Simulation summary

[r²SCAN] hexagonal diiron phosphide: formation energy = -0.3 eV per atom [measured: formation enthalpy = -39 kcal/mol (298 K)]
[vdW-DF3-opt2] chromium tetraphosphide (C2/c): longitudinal speed of sound = 8.26 km/s, transverse speed of sound = 5.13 km/s, Debye temperature = 676 K
[SCAN] K4Ge(P2S6)2 (C2/c): volume = 26 Å³ per atom [measured: volume = 25.91 Å³/atom (293 K, diffraction)]
[revPBE+D3] Hg3Tl2S4 (C2/c): formation energy = -0.3 eV per atom
[r2SCANh] Bi2Ge3O9 (P6_3/m): elastic constant C33 = 77.0 GPa, elastic constant C44 = 30.5 GPa, elastic constant C66 = 48.3 GPa
[HSE06] BiCu3O2(SeO3)2Cl (Pmmn), on the r2SCAN+D4 structure (remark: on the structure from r²SCAN+D4): electronic permittivity = 3.96
[AM05] rock-salt TiC (Fm-3m): isotropic shear modulus = 190 GPa, isotropic Young's modulus = 462 GPa, isotropic Poisson's ratio = 0.214, elastic constant C11 = 562 GPa, elastic constant C12 = 122 GPa, elastic constant C13 = 122 GPa [measured: shear modulus = 186 GPa (face centered cubic), Young's modulus = 451 GPa (NaCl type, 298 K), Poisson's ratio = 0.19 (face centered cubic), C11 = 513 GPa (single crystal, 298 K), C12 = 113 GPa (NaCl structure)]
[vdW-DF3-opt2] hexagonal vanadium disilicide: net magnetic moment = 0.0 μB per atom
[r²SCAN] gadolinium scandate (Pnma): volume = 13 Å³ per atom [measured: volume = 12.47 Å³/atom (diffraction)]
[B3LYP] danburite (CaSi2B2O8): volume = 11 Å³ per atom [measured: volume = 10.45 Å³/atom (298 K, diffraction)]
[optB88-vdW] gadolinium vanadate (I4_1/amd): spin moment of Gd = 6.82 μB
[BEEF-vdW] SnMnCo2 (Fm-3m): lattice constant a = 6.018 Å [measured: a = 5.999 Å (L2_1 Heusler)]
[r2SCANh] calcite-type ferrous carbonate: elastic constant C33 = 149 GPa, elastic constant C44 = 41.0 GPa, elastic constant C66 = 55.1 GPa [measured: C33 = 125 GPa (by Brillouin spectroscopy), C44 = 41 GPa (by Brillouin spectroscopy), C66 = 59 GPa (give or take 3, by Brillouin spectroscopy)]
[rVV10] SmK3As2S8 (C2/c): formation energy = -1.0 eV per atom
[r2SCAN+rVV10 with independent particles and HSE06's gap, where absorption reaches 1 per μm] GaYBa2Te5 (Cmc2_1), based on the r²SCAN-rVV10 crystal structure: calculated optical gap = 1.23 eV [measured: band gap = 1.08 eV (powder, diffuse reflectance)]
[PBE] spinel V2FeO4: net magnetic moment = 0.0 μB per atom [measured: saturation moment per atom = 0.151 μB (spinel)]
[HSE06+D3] Mn15Si26 (I-42d): spin moment of Mn = 2.10 μB
[QSGW with the vertex] In2Li2GeS6 (Cc), with r2SCAN cell and atomic positions: calculated band gap = 4.0 eV [measured: band gap = 3.45 eV]
[RPBE] W2YbLiO8 (P2/c): spin moment of Yb = 0.79 μB
[HSE06] Pt2Ho (Fd-3m): lattice constant a = 7.605 Å [measured: a = 7.591 Å (diffraction)]
[revTPSS] YNiAl2 (Cmcm): formation energy = -0.6 eV per atom
[SCAN] Na2Zn3Se4O12 (C2/c): volume = 14 Å³ per atom [measured: volume = 14.16 Å³/atom (293 K, diffraction)]
[r2SCAN+rVV10] gadolinium calcium oxyborate (Cm): cohesive energy = 6.62 eV per atom
[HSE06] Bi2Mg2Ca (P-3m1), based on the r²SCAN-rVV10 crystal structure: calculated least direct gap = 1.12 eV
[revPBE+D3] bertrandite Be4Si2O9H2: volume = 9 Å³ per atom [measured: volume = 8.94 Å³/atom (diffraction)]
[rev-vdW-DF2] vacancy-ordered double perovskite Rb2TeBr6 (Fm-3m): formation energy = -1.1 eV per atom
[r2SCAN+D4] perovskite KZnF3 (Pm-3m): static dielectric constant = 8 [measured: static permittivity = 8.6 (single crystal, infrared reflectivity at room temperature)]
[B3LYP] rock-salt lanthanum monotelluride: isotropic shear modulus = 19.7 GPa, isotropic Young's modulus = 52.7 GPa, isotropic Poisson's ratio = 0.336, elastic constant C11 = 127 GPa, elastic constant C12 = 16.5 GPa, elastic constant C13 = 16.5 GPa
[LDA] Ba3V4O13 (C2/c): static dielectric constant = 10 [measured: static permittivity = 9.6 (polycrystal, microwave dielectric measurement)]
[PBE+D3] rutile titania (P4_2/mnm): calculated band gap = 1.9 eV [measured: band gap = 3.0 eV (rutile, direct)]
[optB88-vdW] kagome Fe3Sn2 (R-3m): formation energy = 0.0 eV per atom
[r2SCANh] α-strontium metatantalate: lattice constant a = 11.020 Å, lattice constant b = 7.622 Å, lattice constant c = 5.617 Å [measured: a = 11.013, b = 7.632, c = 5.621 Å (diffraction, on the paper's own axes)]